DFT results

Stillinger-Weber (force field) run on HgZnS2 (P3m1), +3% uniaxial strain along [11-20] finished: V/N = 22.5 Å3/atom
PBEsol run on orthorhombic RuCo3Si8 (No. 47) finished: V/N = 13.1 Å3/atom
PET-OMat-S+D3(BJ) (machine-learned potential) run on cubic SrZrO3 (Pm-3m), at 5 GPa finished: V/N = 13.9 Å3/atom; vs measured: SrZrO3 (Pnma) at ambient pressure: volume 13.79 Å³/atom (diffraction)
PBE run on hexagonal BiCrTi (No. 189) (remark: doubtful) finished: V/N = 19.6 Å3/atom
PBE+D3(BJ) run on rhombohedral diantimony tritelluride (No. 166), -2% biaxial strain in the (0001) plane finished: V/N = 30.9 Å3/atom; vs measured: unstrained Sb2Te3 (R-3m): volume 31.97 Å³/atom (302 K, diffraction)
r2SCAN run on B1 silver monochloride finished: V/N = 21.4 Å3/atom; vs measured: volume 21.33 Å³/atom (diffraction)
PBE run on tetragonal HgSiN2 (No. 122), at 2.5 GPa finished: V/N = 12.3 Å3/atom
SevenNet-l3i5 (machine-learned potential) run on orthorhombic ordered Hf0.2Zr0.8N (No. 71), at 4 GPa finished: V/N = 12.0 Å3/atom
PBE run on orthorhombic CuAgO (No. 67) finished: V/N = 15.9 Å3/atom
PET-OMat-S (machine-learned potential) run on In2Ga2PSb3 (Amm2) finished: V/N = 30.7 Å3/atom
MACE-MPA-0 (machine-learned potential) run on Y3TiO6 (Cm) finished: V/N = 14.3 Å3/atom
PBE+D3 run on CdZnSe2 (P3m1) finished: V/N = 25.4 Å3/atom
PBEsol run on rhombohedral Be2KBO3F2 (No. 155) finished: V/N = 11.8 Å3/atom; vs measured: volume 11.78 Å³/atom (diffraction)
bond-order (force field) run on tetragonal ordered Cd0.5Zn0.5Te (No. 115), -2% biaxial strain in the (001) plane finished: V/N = 30.1 Å3/atom
PET-MAD-S 1.6 (machine-learned potential) run on orthorhombic ordered Ga1.5Al1.5N2As (No. 25), -1% uniaxial strain along [010] finished: V/N = 14.0 Å3/atom
PET-OMat-S (machine-learned potential) run on monoclinic Cr2TaTiN4 (No. 10), at 2.5 GPa finished: V/N = 9.3 Å3/atom